Simulation summary

Zn$_2$CdMgS$_4$ in P3m1, [0001] axis strained uniaxially by -3% by DFT (PBEsol) => strain-induced change in total energy 5.442 meV atom⁻¹, uniaxial normal stress (compression negative) -2.642 GPa
MoHfTiSi$_6$ in P2 by PET-MAD-S 1.6 (machine-learned potential) (remark: without LO-TO splitting) => highest Γ-point phonon frequency 390 cm^-1
SiGe in R$\bar{3}$m, +3% (10$\bar{1}$0) biaxial strain by DFT (LDA) => min. optical phonon freq. at Γ (imag. as negative) 87.32 cm^-1
NiFe$_3$P in Pm$\bar{3}$m by DFT (LDA) (remark: doubtful) => mean atomic volume 12.8 Å3/atom
cubic AlP, +1.6% (001) biaxial strain, out-of-plane dimension fixed by DFT (PBE) => average electron effective mass 0.34 mₑ
NiO in R$\bar{3}$m, [11$\bar{2}$0] axis strained uniaxially by +1.5% by rigid-ion Morse (force field) => strain-induced change in total energy 1.788 meV atom⁻¹, uniaxial normal stress (compression negative) 4.140 GPa
ScBCO, atomically thin sheet, in the GaBCO lattice by DFT (r2SCAN) => calculated bandgap energy 0.36 eV
InAu$_4$ in P$\bar{6}$m2 by PBE+D4 (remark: doubtful: it includes the strain energy of another functional's geometry) => E$_{form}$ 0.03 eV atom⁻¹
AlTi$_4$C$_2$Sb in P$\bar{6}$m2 by DFT (PBE) => DOS near E$_F$ (about ±0.2 eV) 0.417 states/eV per atom
Hf2Zr2S3Se5 in P3m1, +1% biaxial strain in the (0001) plane by PBE+D3(BJ) (remark: doubtful: the gap is so narrow that the bands may be inverted) => average electron effective mass 0.47 mₑ
CuCdCeO$_4$ in I4mm, [110] axis strained uniaxially by +1% by DFT (PBEsol) => mean atomic volume 12.4 Å3/atom
NiPdGe$_2$ in P2$_1$/m by PET-OMat-S (machine-learned potential) => mean atomic volume 15.2 Å3/atom
2H-SiC in P63mc, started as wurtzite by DFT (PBEsol) => total energy with respect to the P63mc structure (form 1) 3.89 meV atom⁻¹
Zn$_2$MgO$_3$ in Cm by rigid-ion Morse (force field) => mean atomic volume 11.8 Å3/atom
cubic perovskite PbCsF$_3$, -1.5% (001) biaxial strain by HSE06@PBE => calculated minimum vertical band gap 3.431 eV
Li$_6$TeO$_6$ in R$\bar{3}$, +3.6% (0001) biaxial strain by DFT (PBEsol) (remark: doubtful) => harmonic average of the effective mass of holes over crystal directions 6.901 mₑ
GaScP$_2$ in R$\bar{3}$m by DFT (PBEsol) => DOS near E$_F$ (about ±0.2 eV) 0.302 states/eV per atom, mean carrier speed at the Fermi energy 5.119 10⁵ m/s
In$_5$P$_3$As$_2$ in R3m, -1.2% (0001) biaxial strain by GFN1-xTB (tight binding) => mean atomic volume 26.7 Å3/atom
TiWS$_2$Se$_2$ in P3m1 by DFT (LDA) (remark: doubtful: it includes the strain energy of another functional's geometry) => E$_{form}$ -0.97 eV atom⁻¹
Ca2ZrTaO6 in P4/mmm by DFT (PBEsol) => E$_{form}$ -3.03 eV atom⁻¹
Ti8CN7 in Cmmm, +1% biaxial strain in the (001) plane by DFT (r2SCAN) => DOS near E$_F$ (about ±0.4 eV) 0.393 states/eV per atom, strain-induced change in total energy 3.710 meV atom⁻¹, mean in-plane stress (negative in compression) 6.417 GPa
NbBaAsO$_6$ in P312 by DFT (PBE) => crystallographic density D$_x$ 4.903 g/cm^3, average nearest-neighbor distance ⟨d$_{NN}$⟩ 1.986 Å, a-axis lattice constant 5.223 Å, unit cell dimension c 5.750 Å, ⟨d⟩ from the Ba site to its 6 NNs 2.722 Å
Te in P3$_1$21 by PET-MAD-S 1.6 (machine-learned potential) => B$_0$ 18 GPa; vs measured: bulk modulus = 23 GPa (measurement temperature between 1 and 300 K)
Nb$_4$Ta$_2$C$_3$ in P$\bar{3}$m1, [1$\bar{1}$00] axis strained uniaxially by -0.75% by DFT (PBE) => calculated bandgap energy 0.00 eV
Pd$_2$GeSi in P4mm, under +2.25% shear between [110] and [001] by SevenNet-0 (machine-learned potential) => strain-induced change in total energy -0.927 meV atom⁻¹, stress in shear -0.633 GPa
D022 Al$_3$Nb in I4/mmm by r2SCAN+rVV10 => DOS near E$_F$ (about ±0.2 eV) 0.114 states/eV per atom
kutnohorite MnCaC$_2$O$_6$, in the CaMgC$_2$O$_6$ lattice by DFT (r2SCAN) => average nearest-neighbor distance ⟨d$_{NN}$⟩ 1.475 Å, ⟨d⟩ from the Mn site to its 6 NNs 2.132 Å
Nb4CN3 in P3m1, -2.25% biaxial strain in the (0001) plane by WC => DOS near E$_F$ (about ±0.2 eV) 0.320 states/eV per atom, strain-induced change in total energy 12.37 meV atom⁻¹, mean in-plane stress (negative in compression) -7.253 GPa
Sn$_3$SiO$_8$ in Pmmm, +1% (010) biaxial strain by r2SCAN+rVV10 => harmonic average of the effective mass of holes over crystal directions 1.986 mₑ
InScYN$_3$ in C2/m, pressurized to 12 GPa by DFT (LDA) => calculated bandgap energy 0.97 eV
ZrHfPbSrO$_6$ in R3m by DFT (PBE) => a-axis lattice constant 5.888 Å, unit cell dimension c 14.61 Å, crystallographic density D$_x$ 7.505 g/cm^3, average nearest-neighbor distance ⟨d$_{NN}$⟩ 2.155 Å
AuCd-type IrMo, [010] axis strained uniaxially by +2% by DFT (PBEsol) => mean atomic volume 14.7 Å3/atom; vs measured: unstrained IrMo (Pmma): volume = 14.64 Å³/atom (diffraction)